Calculated properties

compound & symmetry & case & theory & remark & result & lab value \\
\hline
AgHF2 & R-3m & - & PW91 & doubtful & hole mass (harmonic mean over directions) 5.128 m_e & - \\
altaite (lead monotelluride) & - & uniaxial strain ε = +0.5% along [001] & PET-MAD-S 1.6 (machine-learned potential) & without LO-TO splitting & top optical phonon 35 cm-1 & unstrained PbTe (rocksalt, Fm-3m): highest zone-centre phonon 25.81 cm⁻¹ (single crystal, 100 K, inelastic neutron scattering) \\